At the a thermal average over PBEsol's bands (fitted to HSE06's, with spin-orbit coupling) level, Al2As2GaLiSe2 (P-4m2) (carriers: holes) shows a m*_h,cond (HSE06 bands) of 0.723 m_0.

According to HSE06+D3, Bi4Te5 (R3m) has a formation energy per atom of -0.23 eV atom⁻¹. When Bi4Te5 (P-3m1) is measured, the formation enthalpy is -149.2 kJ/mol (powder, 298 K, EMF of concentration cells).